ordered MoS0.25Se1.75 (No. 6), +2.4% uniaxial strain along [100]
functional: GFN1-xTB (tight binding)
remark: doubtful: it relaxed to a cell whose proportions differ from the given one's by over 8%
mean atomic volume: 20.3 A^3/atom

rock-salt lanthanum monosulphide, at 6 GPa
functional: DFT (PBEsol)
mean atomic volume: 23.0 A^3/atom
lab value: LaS (Fm-3m) at ambient pressure: volume = 25.08 Å³/atom (diffraction)